First-principles data

Formula & Space group & Method & Result & observed \\
\hline
kesterite-type CZGSe & - & BLYP & mean atomic volume 24 Å³/atom & Cu2ZnGeSe4 (I-42m): volume = 21.73 Å³/atom (diffraction) \\
NbSe$_3$ (niobium triselenide) & P2$_1$/m & optB88-vdW & net magnetization 0.0 μB/atom & - \\